Computed values

compound; symmetry; expt.; theory; mean atomic volume [Å3/atom]
gallium sulfide (GaS); R-3m; GaS (P63/mmc): volume = 21.57 Å³/atom (diffraction); PBEsol+D3(BJ); 20.3
Hf-In-Al compound Hf4InAl; P-6m2; -; TM; 20.3